DFT results

SevenNet-l3i5 (machine-learned potential) predicts that Ni2GaBi (space group No. 31) (-0.75% uniaxial strain parallel to [001]) has an average volume per atom of 16 Å3/atom.
SevenNet-l3i5 (machine-learned potential) gives ScCu2GaO4 (space group No. 164) a frequency of the lowest Γ-point optical mode (negative values denote imaginary frequencies) of 53.07 1/cm.
GGA-PBEsol gives Au2ZnSnSe4 (space group No. 39) an average volume per atom of 26 Å3/atom.
r2SCAN+rVV10 predicts that SbB5N6 (space group No. 187) has a density of electronic states g(E) within roughly 0.4 eV on either side of the Fermi level of 0.148 states/eV per atom.
rev-vdW-DF2 predicts that marcasite-type RuSb2 (space group No. 58) has an enthalpy of formation of -0.1 eV per atom. As measured, it has a formation enthalpy of -50.4 kJ/mol (give or take 0.016, by direct synthesis calorimetry).
rev-vdW-DF2 gives GeSi2C2 (space group R3m) (at 6 GPa) a density of electronic states g(E) within roughly 0.2 eV on either side of the Fermi level of 0.205 states/eV per atom.
B3LYP predicts that LuScO3 (space group P3m1) has a calculated bandgap of 5.6 eV.
LDA predicts that fluorite CaF2 has an average electron effective mass of 0.54 mₑ.